{"compound": "PtNiGeSi", "space_group": "Pmn21", "system": "+1.5% biaxial strain in the (100) plane", "method": "GGA-PBEsol", "total density of states (TDOS) at EF [states/eV per atom]": 0.299, "total energy per atom referenced to zero strain [meV per atom]": 4.252, "mean biaxial stress (tension positive) [GPa]": 2.985}
{"compound": "beta-SnSe", "system": "under uniaxial strain of -3% in the [100] direction, other dimensions fixed", "experimental value": "unstrained SnSe (orthorhombic (GeS-type, Pnma)): band gap = 0.99 eV (single crystal, 20 K, x-polarised optical absorption)", "method": "HSE06@PBE", "remark": "doubtful", "theoretical band-gap energy [eV]": 0.4}
{"compound": "GeGa", "space_group": "I-4m2", "method": "GGA-PBE", "ΔEf [eV per atom]": 0.1}
{"compound": "Si2CN4", "space_group": "Aea2", "method": "GFN1-xTB (tight binding)", "electron effective mass m* [m0]": 1.60}
{"compound": "lanthanum ruthenium titanium oxide La2RuTiO6", "space_group": "Fm-3m", "system": "at 15 gigapascals", "method": "DFT-LDA", "cell parameter a [Å]": 7.610, "theoretical density [g/cm³]": 7.879, "average nearest-neighbor distance [Å]": 2.040, "shortest Ti–X distance (X in the first shell) [Å]": 1.870, "maximum distance from Ti to its first-shell neighbors [Å]": 1.870, "change in cell volume [%]": -5.601}
{"compound": "ReMoS2Te2", "space_group": "P3m1", "system": "ε_biax = -2% in the (0001) plane", "method": "PBE+D3(BJ)", "density of electronic states g(E) within roughly 0.2 eV on either side of the Fermi level [states/eV per atom]": 0.395, "total energy per atom referenced to zero strain [meV per atom]": 9.542, "mean biaxial stress (tension positive) [GPa]": -3.742}
{"compound": "InBNP", "space_group": "P3m1", "method": "PET-OMat-S (machine-learned potential)", "elastic stiffness constant C44 [GPa]": 32.51, "Voigt-Reuss-Hill Poisson ratio ν_VRH": 0.292, "longitudinal acoustic velocity (polycrystalline average) [km/s]": 6.328, "speed of sound (shear waves, polycrystal) [km/s]": 3.428, "Debye temperature ΘD from the average sound velocity [K]": 471.2}
{"compound": "HfTa2CN2", "space_group": "P3m1", "method": "GGA-PBEsol", "ΔEf [eV per atom]": -1.2}
{"compound": "lithium aluminum bromide LiAlBr4", "system": "2D sheet, cell parameters taken from LiAlCl4", "method": "r²SCAN+rVV10", "ionization potential (IP) [eV]": 6.7}
{"compound": "CdSnO3", "space_group": "Pnma", "method": "PBE+D3(BJ)", "total energy with respect to the Cm structure [meV per atom]": -93.17}
{"compound": "chromium niobium selenide CrNbSe4", "system": "2D sheet", "method": "GGA-PBE", "cell parameter a [Å]": 3.493, "b lattice parameter [Å]": 5.947, "average nearest-neighbor distance [Å]": 2.527, "out-of-plane distance between the outermost atoms [Å]": 3.245}
{"compound": "palladium selenide PdSe", "space_group": "Fm-3m", "experimental value": "PdSe (P42/m): density = 7.8 g/cm³", "method": "GGA-PBEsol", "theoretical density [g/cm³]": 8.773, "average nearest-neighbor distance [Å]": 2.598, "cell parameter a [Å]": 5.197, "minimum Pd–neighbor distance d_min [Å]": 2.598}
{"compound": "LiMnPO4", "space_group": "I-4", "system": "on the lattice of LiCoPO4", "experimental value": "unstrained LiMnPO4 (Pnma): ordered moment = 4.29 μB (for Mn)", "method": "GGA-PBE", "maximum site-projected spin moment [μB]": 4.851}
{"compound": "SnGe3Se4", "space_group": "C2/m", "system": "-0.5% biaxial strain in the (001) plane", "method": "GGA-PBEsol", "mean atomic volume [Å^3/atom]": 22}
{"compound": "Hf3TiCN3", "space_group": "P4mm", "system": "ε_biax = +2% in the (110) plane", "method": "MACE-MPA-0 (machine-learned potential)", "mean atomic volume [Å^3/atom]": 12}
{"compound": "In4PAs2Sb", "space_group": "Cm", "system": "-2.25% biaxial strain in the (001) plane", "method": "HSE03", "remark": "doubtful: the step to a band edge, which was taken from another method's bands, may not hold here", "theoretical band-gap energy [eV]": 0.0}
{"compound": "Eu2Mo2Ni15 intermetallic", "space_group": "R-3m", "method": "PBE+U", "mean atomic volume [Å^3/atom]": 13}
{"compound": "hafnium niobium oxide HfNbO4", "space_group": "P21/m", "method": "GGA-PBE", "mean distance between the niobium site and the 4 closest atoms [Å]": 2.083}
{"compound": "CoPd intermetallic", "space_group": "R-3m", "system": "at 1.5 gigapascals", "experimental value": "CoPd (phase not stated) at ambient pressure: ordered moment = 2 μB (for Co, neutron diffraction)", "method": "GGA-PBEsol", "density of electronic states g(E) within roughly 0.2 eV on either side of the Fermi level [states/eV per atom]": 1.085, "mean Fermi speed [10⁵ m/s]": 3.573, "spin polarisation in the vicinity of the Fermi level [%]": -73.80, "maximum site-projected spin moment [μB]": 1.877}
{"compound": "KScSn2O6", "space_group": "Amm2", "method": "GGA-PBE", "theoretical band-gap energy [eV]": 0.9}
{"compound": "In4Te2SeS", "space_group": "P3m1", "method": "PBE+D3(BJ)", "elastic stiffness constant C44 [GPa]": 10.15}
{"compound": "TaSi2C3", "space_group": "P3m1", "method": "r²SCAN", "mean atomic volume [Å^3/atom]": 12}
{"compound": "MoSeTe", "space_group": "P-3m1", "method": "PBE+D3(BJ)", "electron effective mass m* [m0]": 0.55}
{"compound": "PtNi3Al4 intermetallic", "space_group": "R3", "system": "under uniaxial strain of +1% in the [0001] direction, other dimensions fixed", "method": "PET-OMAD-S (machine-learned potential)", "total energy per atom referenced to zero strain [meV per atom]": 0.974, "uniaxial normal stress (compression negative) [GPa]": 2.467}
{"compound": "orthorhombic LaScO3", "space_group": "Pnma", "method": "GGA-PBEsol", "remark": "doubtful", "hole effective mass mh* harmonically averaged over directions [m0]": 1.018}
{"compound": "lithium titanium oxide Li2TiO3", "space_group": "C2/m", "system": "C2/m configuration, 39% heteroatomic pairs", "experimental value": "Li2TiO3 (C2/c): formation enthalpy = -1671 kJ/mol (298.15 K, National Bureau of Standards selected value)", "method": "SevenNet-l3i5 (machine-learned potential)", "ΔEf [eV per atom]": -2.4}
{"compound": "wurtzite ZnTe", "space_group": "P63mc", "system": "(0001) plane strained biaxially by +2.4%, remaining dimensions unchanged", "experimental value": "unstrained ZnTe (zinc blende, F-43m): highest zone-centre phonon = 177 cm⁻¹ (single crystal, 300 K, off-resonance Raman)", "method": "GGA-PBE", "remark": "without LO-TO splitting", "highest phonon wavenumber at q = 0 (without LO–TO splitting) [cm⁻¹]": 160}
{"compound": "ordered TiS0.5Se1.5", "system": "2D sheet", "method": "rev-vdW-DF2", "electron work function [eV]": 5.5}
{"compound": "Ca2In intermetallic", "space_group": "Pnma", "system": "ε_biax = -2% in the (001) plane", "method": "PET-OMAD-S (machine-learned potential)", "total energy per atom referenced to zero strain [meV per atom]": 4.976, "mean biaxial stress (tension positive) [GPa]": -1.345}
{"compound": "neodymium iron copper phosphide Nd2Fe4Cu2P5", "space_group": "I4/mmm", "method": "GGA-PBE", "cell parameter a [Å]": 3.820, "c-axis length [Å]": 26.39}
{"compound": "In2NP", "space_group": "Pmn21", "method": "GGA-PBEsol", "ΔEf [eV per atom]": 0.0}
{"compound": "2H-CuAlO2", "system": "ε_biax = -2% in the (0001) plane", "method": "HSE", "theoretical band-gap energy [eV]": 3.5}